Simulation summary

PET-MAD-S 1.6 (machine-learned potential) predicts that HgZn3SeTe3 in R3m (at 3 GPa) (remark: without LO-TO splitting) has a highest optical phonon frequency at Γ of 228 1/cm. optPBE-vdW gives CaZrTeO6 in P312 (remark: without LO-TO splitting) a highest optical phonon frequency at Γ of 635 1/cm. SevenNet-0 (machine-learned potential) predicts that LuRhH6 in R-3m (remark: without LO-TO splitting) has a highest optical phonon frequency at Γ of 1881 1/cm. MEAM (force field) predicts that NiCu2 in P-3m1 (+0.75% uniaxial strain along [11-20]) (remark: without LO-TO splitting) has a highest optical phonon frequency at Γ of 240 1/cm. PET-MAD-S 1.6+D3(BJ) (machine-learned potential) gives AgAuBr2Cl2 in P-1 (-4.5% biaxial strain in the (001) plane, other dimensions held) (remark: without LO-TO splitting) a highest optical phonon frequency at Γ of 345 1/cm. AM05 predicts that CaZn in Pm-3m (remark: without LO-TO splitting) has a highest optical phonon frequency at Γ of 165 1/cm. GGA-PBEsol predicts that LiBa2AgP2 in P-6m2 (remark: without LO-TO splitting) has a highest optical phonon frequency at Γ of 369 1/cm. GGA-PBEsol gives RbGaH4 in F-43m (+0.5% biaxial strain in the (111) plane) (remark: without LO-TO splitting) a highest optical phonon frequency at Γ of 1792 1/cm. r²SCAN predicts that InGa5AlSb7 in R3m (remark: without LO-TO splitting) has a highest optical phonon frequency at Γ of 325 1/cm. LDA gives AgZn2InO4 in I-42m (remark: without LO-TO splitting) a highest optical phonon frequency at Γ of 578 1/cm. HSE06 predicts that HgCdSSe in P63mc (remark: without LO-TO splitting) has a highest optical phonon frequency at Γ of 281 1/cm. r²SCAN gives Ca3N2 in P-3m1 (+2.4% biaxial strain in the (10-10) plane, other dimensions held) (remark: without LO-TO splitting) a highest optical phonon frequency at Γ of 405 1/cm. PET-MAD-S 1.6 (machine-learned potential) predicts that SnSi5 in P3m1 (remark: without LO-TO splitting) has a highest optical phonon frequency at Γ of 495 1/cm. PET-OMAD-S (machine-learned potential) predicts that SiGe in P3m1 (at 3 GPa) (remark: without LO-TO splitting) has a highest optical phonon frequency at Γ of 417 1/cm. As measured, Si0.5Ge0.5 (diamond-type random alloy, Fd-3m) has a highest zone-centre phonon of 490 cm⁻¹ (film, 300 K, Raman scattering). PET-OMat-S (machine-learned potential) gives Cu2Al2Te3S in C2 (on the lattice of Cu2Ga2Te3S) (remark: without LO-TO splitting) a highest optical phonon frequency at Γ of 359 1/cm. r²SCAN gives In2S2Se in Imm2 (remark: without LO-TO splitting) a highest optical phonon frequency at Γ of 302 1/cm.